{"formula": "InTi₄O₃", "sg": "P6₃/mmc", "case": "cell parameters taken from Ti₄InN₃", "xc": "PBEsol", "elastic stiffness constant C33 [GPa]": 281.5, "elastic stiffness constant C44 [GPa]": 125.2, "isotropic Poisson ratio (VRH)": 0.313, "speed of sound (longitudinal, polycrystalline) [km/s]": 6.899, "v_t (polycrystal) [km/s]": 3.602, "Debye temperature from elastic constants [K]": 530.3}
{"formula": "V4GaS8", "sg": "F-43m", "case": "+0.75% biaxial strain in the (001) plane", "xc": "PET-OMAD-S (machine-learned potential)", "cell volume per atom [Å³ per atom]": 16.7, "measured": "unstrained V4GaS8 (F-43m): volume = 17.34 Å³/atom (diffraction)"}
{"formula": "SrLi2Pt", "sg": "Cmcm", "xc": "PBEsol", "cell volume per atom [Å³ per atom]": 22.0}
{"formula": "Cu₇Ni₃", "sg": "C2/m", "case": "+2% equibiaxial strain in (010)", "xc": "r2SCAN", "longest Ni–neighbour distance in the first coordination sphere [Å]": 2.570, "out-of-plane strain ε_⊥ for the (010) orientation [%]": -2.872}
{"formula": "Ta2Si5C7", "sg": "R3m", "case": "on the lattice of Ti2Si5C7", "xc": "PBEsol", "D(E) averaged from about 0.4 eV below to about 0.4 eV above E_F [states/eV per atom]": 0.222}
{"formula": "Pd₅Ti₃", "sg": "P4/mmm", "case": "under uniaxial strain of -2.4% in the [100] direction", "xc": "PET-OMat-S (machine-learned potential)", "strain-induced change in total energy [meV/atom]": 0.353, "tension-positive uniaxial stress [GPa]": -0.296}
{"formula": "α-PbO", "sg": "P4/nmm", "case": "+2% uniaxial strain along [100]", "xc": "LDA", "average electron effective mass [m0]": 0.29}
{"formula": "inverse Heusler Mn2CoGe", "sg": "F-43m", "xc": "PBEsol", "remark": "doubtful", "net spin moment [μ_B/atom]": 0.75, "measured": "saturation moment per atom = 0.7475 μB (polycrystal, 5 K, SQUID)"}
{"formula": "Al₂In", "sg": "P-3m1", "case": "-2% equibiaxial strain in (0001)", "xc": "rSCAN", "D(E) averaged from about 0.2 eV below to about 0.2 eV above E_F [states/eV per atom]": 0.396, "mean carrier speed at the Fermi energy [10⁵ m/s]": 13.25}
{"formula": "PdUSb", "sg": "P6₃/mmc", "xc": "r2SCAN", "formation energy [eV/atom]": -0.60}
{"formula": "Fe5PtCoNi3", "sg": "P4mm", "xc": "MACE-MPA-0 (machine-learned potential)", "cell volume per atom [Å³ per atom]": 12.1}
{"formula": "AlIn₃NSb₃", "sg": "P3m1", "case": "cell parameters taken from In₃AlNAs₃", "xc": "rev-vdW-DF2", "D(E) averaged from about 0.2 eV below to about 0.2 eV above E_F [states/eV per atom]": 0.164}
{"formula": "TaVS₄", "sg": "P2/c", "xc": "r2SCAN", "remark": "without LO-TO splitting", "ω_max(Γ) [cm^-1]": 428}
{"formula": "SnZnSe2", "case": "sheet, +2.4% biaxial strain in its plane", "xc": "PET-MAD-S 1.6 (machine-learned potential)", "strain-induced change in total energy [meV/atom]": 10.33, "mean in-plane 2D stress (positive = tensile) [N/m]": 1.889}
{"formula": "C₉H₅N", "sg": "P-1", "case": "under 4 GPa pressure", "xc": "HSE06+D3(BJ)", "theoretical minimum vertical band gap [eV]": 3.705}
{"formula": "ordered NiSCl₀.₅I₀.₅", "sg": "Pmm2", "xc": "rev-vdW-DF2", "density [g/cm^3]": 4.669, "average nearest-neighbour interatomic distance [Å]": 2.312, "a [Å]": 3.396, "lattice constant b [Å]": 4.678, "unit cell dimension c [Å]": 7.698, "mean bond length between the Ni site and its 6 nearest neighbours [Å]": 2.351}
{"formula": "Rh₂MnY", "sg": "P4/mmm", "xc": "PBEsol", "elastic stiffness constant C12 [GPa]": 91.88, "elastic stiffness constant C13 [GPa]": 128.5, "elastic stiffness constant C33 [GPa]": 182.8, "elastic stiffness constant C44 [GPa]": 72.81, "maximum atom-resolved spin moment [μ_B]": 3.800, "magnetocrystalline anisotropy energy E_MCA (positive favors an easy axis) [meV/atom]": -0.062}
{"formula": "LiPt₄Sc₅", "sg": "P4/mmm", "xc": "vdW-DF2", "theoretical band gap E_g [eV]": 0.00}
{"formula": "NbHf₄N₄", "sg": "I4/m", "xc": "HSE06", "formation energy [eV/atom]": -1.56}
{"formula": "Zr₆Ge₂N", "sg": "P-31m", "case": "+1% equibiaxial strain in (11-20)", "xc": "PET-MAD-S 1.6 (machine-learned potential)", "cell volume per atom [Å³ per atom]": 20.9}
{"formula": "Ni₃Pt₂Co₂", "sg": "R-3m", "case": "under uniaxial strain of -1.2% in the [1-100] direction", "xc": "EAM (force field)", "strain-induced change in total energy [meV/atom]": 0.863, "tension-positive uniaxial stress [GPa]": -1.919}
{"formula": "ordered Ag₂HgSnSe₀.₅S₁.₅Te₂", "sg": "Cm", "case": "under 2 GPa pressure", "xc": "PBEsol", "longest Ag–neighbour distance in the first coordination sphere [Å]": 2.788, "change in cell volume [%]": -5.115}
{"formula": "Ti₄CrNbSi₂C₈", "sg": "Pm", "xc": "PBEsol", "cell volume per atom [Å³ per atom]": 12.0}
{"formula": "CrLiCs₂F₆", "sg": "P-3m1", "xc": "PBE0-1/3", "maximum atom-resolved spin moment [μ_B]": 2.865}